DFT results

orthorhombic RuSb (Pnma) ((010) in-plane biaxial strain of +1.6%) was studied in CHGNet 0.3.0 (machine-learned potential) (remark: doubtful: it relaxed to a cell whose proportions differ from the given one's by over 8%), where its volume per atom equals 19 A^3/atom. In experiments on unstrained RuSb (Pnma), the volume is 18.15 Å³/atom (diffraction).
monoclinic HfZn3AlGa2 (C2/c) was studied in MS-B86bl (remark: doubtful: it includes the strain energy of another functional's geometry), where its configurational energy relative to the ordered C2/m structure containing 67% unlike pairs equals 2.175 meV/atom.
orthorhombic BaCa2Sn (Cmcm) was studied in MACE-MPA-0 (machine-learned potential) (remark: doubtful: it relaxed to a cell whose proportions differ from the given one's by over 8%), where its formation enthalpy equals -0.5 eV/atom.
Within PBEsol, orthorhombic LiCa5Cd5Sn (Imm2) is found to have a formation enthalpy of -0.4 eV/atom.
Within HSE06, hexagonal SrTa4O11 (P6_322) (at 8 gigapascals) is found to have a ΔV/V0 of -3.930 %.
Within LDA, hexagonal Zn3S2Te (P6_3mc) (remark: doubtful: the gap is so narrow that the bands may be crossed or inverted) is found to have a computed direct gap Eg,dir of 0.122 eV.
BaCa3Pt6Cu2 (R3m) was studied in PBEsol, where its volume per atom equals 18 A^3/atom.
CdGaAlSe3Te (P1) was studied in MS0, where its effective mass of electrons equals 0.19 m₀.